Calculated properties

- La2Cu2O5 (space group Pbam): DFT-LDA (remark: doubtful: it includes the strain energy of another functional's geometry) formation energy from the elements -2.51 eV per atom
- Ag2Cu7 (space group P-31m): EAM (force field) (remark: without LO-TO splitting) highest-frequency Γ mode without LO–TO splitting 217 cm⁻¹
- In₂GaAlP₄ (space group Pc), neutral missing P atom (V_P) (next to 1 Ga and 3 In), relative to the pure elements, supercell of 32 atoms: PBEsol+D3(BJ) (remark: doubtful: it includes the strain energy of another functional's geometry) defect formation energy 2.14 eV
- Hf₄SbAs₂P (space group P6̄m2), substitutional Pb impurity at the Sb site (Pb_Sb), substitution level 1/4: r2SCAN meta-GGA lattice parameter a 3.806 angstrom, unit cell dimension c 12.98 angstrom, mean dopant–neighbour distance over the 6 closest atoms 2.943 angstrom, change in average atomic volume 0.395 %
- MnRuBiP3 (space group Pm): MACE-MPA-0 (machine-learned potential) transverse elastic wave velocity in the polycrystal 2.527 km/s, elastic-constant Debye temperature TD 328.6 K
- CoNi₃ (space group R3̄m): r2SCAN meta-GGA single-crystal elastic constant C12 149.4 GPa, single-crystal elastic constant C13 112.5 GPa, single-crystal elastic constant C33 422.6 GPa, single-crystal elastic constant C44 85.24 GPa, maximum site-projected spin moment 1.954 μ_B, Voigt-Reuss-Hill Poisson ratio ν_VRH 0.291 [observed: CoNi3 (alloy, Fm-3m): ordered moment 1.9 μB (for Co, neutron diffuse scattering)]
- Sr2IrAuIn4 (space group Amm2), neutral Au-on-Ir antisite, 32-atom cell: optPBE-vdW D(E) averaged from about 0.4 eV below to about 0.4 eV above EF 0.469 states/eV per atom
- ζ-Nb₂O₅, substitutional Sc impurity at the Nb site (Sc_Nb), substitution level 1/8: r2SCAN+rVV10 net spin magnetic moment per cell 2 μ_B, maximum site-projected spin moment 0.741 μ_B
- W2Se3Te (space group P2/m), I substituting for Te, 1 in 4: optB88-vdW calculated largest Eg near the Fermi energy 0.565 eV, calculated energy separation between the highest filled and lowest empty states 0.000 eV
- HfAuAg (space group P4/nmm), neutral Ag-on-Au antisite defect (Ag_Au), supercell size: 24 atoms: r2SCAN meta-GGA average outward relaxation of the first-neighbor shell around the defect 0.004 angstrom, maximum displacement of a host atom from its unrelaxed position 0.019 angstrom
- Hf3NbN4 (space group R-3m), (11-20) surface, 6.3 Å film: r2SCAN meta-GGA electron work function 3.27 eV
- Bi4Sb2Se4Te5 (space group P1), Si substituting for Sb (next to 4 Se and 2 Te), 1 in 4: r2SCAN+rVV10 energy of substitution 0.70 eV
- La₃Rh₂NiSn₃ (space group P6̄2m): r2SCAN meta-GGA D(E) averaged from about 0.2 eV below to about 0.2 eV above EF 0.525 states/eV per atom
- Ti₃Ga₂N (space group P4₁32), neutral missing Ti atom (V_Ti), supercell size: 24 atoms: r2SCAN+SOC D(E) averaged from about 0.4 eV below to about 0.4 eV above EF 0.611 states/eV per atom
- NbVMo2Se6Te2 (space group Imm2): r2SCAN+D3(BJ) D(E) averaged from about 0.4 eV below to about 0.4 eV above EF 0.286 states/eV per atom, spin polarization near EF -25.99 %, maximum site-projected spin moment 1.413 μ_B, alloy formation enthalpy from the Imm2 parent compounds NbMoSe₃Te and VMoSe₃Te -3.309 meV atom⁻¹
- LiMnIrO₆ (space group P312): HSE06 hybrid DFT (remark: doubtful: it includes the strain energy of another functional's geometry) formation energy from the elements -0.91 eV per atom
- Zn₂Cd₃HgS₄Se₂ (space group P1): Stillinger-Weber (force field) atomic volume 24.1 Å³ per atom
- Hf3Ti2S10 (space group C2/m): r2SCAN+D3(BJ) harmonic average of the effective mass of holes over crystal directions 0.695 m_0
- hcp Ba (space group P63/mmc), (10-10) surface, 11.3 Å film: r2SCAN meta-GGA surface formation energy 0.34 J/m^2
- Sr2La4Sn3O2 (space group I4/mmm), (101) surface, 9.7 Å film: HSE06 hybrid DFT E_vac − E_CBM 2.30 eV
- Sc₃MnAl₃Si₂(101̄0) surface (space group P6̄2m), 22.8 Å thick: r2SCAN meta-GGA (remark: not the ground state) electron work function 3.35 eV
- Rb₂KAs(0001) surface (space group P6₃/mmc), 10.7 Å thick: GGA-PBEsol E_vac − E_CBM 1.86 eV
- L12 Mn3Ge (space group Pm-3m), Cu substituting for Ge, 1 in 8: PBEsol+DMFT maximum PM-phase persistent d-shell moment 3.012 μ_B, max. instantaneous d moment 3.320 μ_B
- TiRh₂, (010)-cut slab, ≈12-Å-thick layer: GGA-PBEsol electron work function 4.92 eV